DFT results

Crystal  Space group  Case  Method  Remark  Result  measured
AgAlS2  Pna2_1  -  HSE06+BSE  -  refractive index at λ = 589 nm from the Bethe–Salpeter equation 2.541  AgAlS2 (chalcopyrite, I-42d): refractive index 2.3
TaW3  P2/m  -  EAM (force field)  -  lowest zone-center optical phonon frequency (negative if imaginary) 105.4 1/cm  -
NaEuS2  R-3m  -  HSE12s  -  max. atomic spin moment ms 5.941 μ_B  -
InGa3P2Sb2  Pm  uniaxial strain ε = -1.5% along [100]  DFT (r2SCAN)  -  unit-cell parameter a 6.705 Å; b 4.143 Å; cell length c 7.308 Å; density ρ 5.149 g cm⁻³; avg. NN distance rNN 2.468 Å; minimum first-shell coordination distance d_min of P 2.387 Å  -
CuAuZnGeS4  I-4  -  r²SCAN0  -  calculated lowest direct band-gap energy E_dir 2.575 eV  -
LaIn2O4I  P4/mmm  -  mBEEF  -  formation energy from the elements -1.97 eV per atom  -
Ga4Al4NAs7  R3m  -  PET-OMat-S (machine-learned potential)  -  G_VRH 26.77 GPa; isotropic Young's modulus in the Voigt–Reuss–Hill (VRH) scheme 70.74 GPa; C11 96.25 GPa; C12 64.12 GPa; C13 32.70 GPa; C33 143.2 GPa  -
NaRhTe2  P-3m1  -  PET-MAD-S 1.6 (machine-learned potential)  -  volume per atom 24.8 Å3/atom  -
Ga3In2S2  R-3m  -  DFT (r2SCAN)  -  density ρ 5.816 g cm⁻³; avg. NN distance rNN 2.750 Å; unit-cell parameter a 5.789 Å; cell length c 14.84 Å; average nearest-neighbor distance at the 2-coordinate Ga site 2.683 Å  -
RuTeF  P3m1  -  hybrid DFT (HSE06)  doubtful  calculated VBM–CBM gap 0.83 eV  -
SrScF5  P-1  at the lattice parameters of SrAuF5  DFT (PBEsol)  -  calculated lowest direct band-gap energy E_dir 4.173 eV  -
Nb5Cr  Cmmm  -  r²SCAN+rVV10  -  volume per atom 16.8 Å3/atom  -
Y2Zn6Sn  P-3m1  -  PET-MAD-S 1.6 (machine-learned potential)  -  C44 34.53 GPa; Poisson's ratio νH in the Hill approximation 0.340; polycrystalline longitudinal sound velocity 4.013 km/s; isotropic aggregate VS 1.978 km/s; Debye temperature (elastic) 249.6 K  -
BaLaO2Cl  P4mm  -  DD-r²SCANH  -  calculated lowest direct band-gap energy E_dir 6.083 eV  -
ZnTeO4  P2/c  external pressure of 12 GPa  hybrid DFT (HSE06)  without LO-TO splitting  highest phonon wavenumber at q = 0 (without LO–TO splitting) 872 1/cm  -
BaPdPO6  P312  -  r²SCAN+rVV10  -  volume per atom 13.4 Å3/atom  -
Sc3As2S  Immm  -3% biaxial strain in the (100) plane  DFT (r2SCAN)  -  E(ε) − E(0) 23.72 meV per atom; mean in-plane stress σ∥ (positive = tensile) -6.780 GPa  -
Ru3Co2Al5  P2/m  -  DFT (PBEsol)  -  Debye temperature (elastic) 566.4 K  -
YGaAl2N4  P-42m  -  PET-MAD-S 1.6 (machine-learned potential)  -  formation energy from the elements -1.23 eV per atom  -
HfMoSe2Te2  P-6m2  on the lattice of TiMoSe2Te2  EV93  -  density of electronic states g(E) within roughly 0.2 eV on either side of the Fermi level 0.534 states/eV per atom  -
CuGa3Sb2Te2  P-4m2  -  DFT (PBEsol)  -  formation energy from the elements -0.17 eV per atom  -
IrNiSn4  P4/mmm  at the lattice parameters of CoNiSn4  DFT (PBEsol)  -  ρλ along the c-axis 19.77 10⁻¹⁶ Ω m²  -
Mg2TiSe4  Fd-3m  at 1.5 GPa  DFT (r2SCAN)  -  unit-cell parameter a 10.88 Å; density ρ 4.254 g cm⁻³; avg. NN distance rNN 2.481 Å; average nearest-neighbor distance at the 4-coordinate Ti site 2.394 Å  -
Hf2Ti3Mn  R-3m  -  MACE-MPA-0 (machine-learned potential)  -  C44 43.02 GPa; Poisson's ratio νH in the Hill approximation 0.345; polycrystalline longitudinal sound velocity 4.845 km/s; isotropic aggregate VS 2.355 km/s; Debye temperature (elastic) 304.5 K  -
InAl3Ga3P4Sb3  Cm  biaxial ε∥ = +1.5%, (001) plane  DFT (PBEsol)  -  lowest zone-center optical phonon frequency (negative if imaginary) 32.98 1/cm  -
Ba2MgTeO6  C2/m  at the lattice parameters of Sr2MgTeO6  DD-RSH-CAM  -  calculated lowest direct band-gap energy E_dir 6.214 eV  -
Ni3Co2Cu  P-3m1  -  MS1  -  net spin moment 0.94 μ_B/atom  -
As4Se3  R-3m  at 4.5 GPa  vdW-DF-cx  -  volume per atom 21.6 Å3/atom  -
ordered Mg0.25Zn0.75F2  Immm  -  DFT (PBEsol)  -  G_VRH 38.87 GPa; isotropic Young's modulus in the Voigt–Reuss–Hill (VRH) scheme 104.1 GPa; Poisson's ratio νH in the Hill approximation 0.338; polycrystalline longitudinal sound velocity 5.947 km/s; isotropic aggregate VS 2.939 km/s  -
ordered Zn0.75Cd0.25S  P6_3mc  -  mBEEF  -  calculated VBM–CBM gap 2.67 eV  Zn0.75Cd0.25S (alloy, P63mc): band gap 3.2 eV (film, optical absorption)
GaBiO4  Cmmm  strained +6.75% in shear between [100] and [001]  DFT (LDA)  -  E(ε) − E(0) 12.20 meV per atom; τ 5.006 GPa  -
In3PSb2  Pmm2  -  hybrid DFT (HSE06)  doubtful: it includes the strain energy of another functional's geometry  formation energy from the elements -0.23 eV per atom  -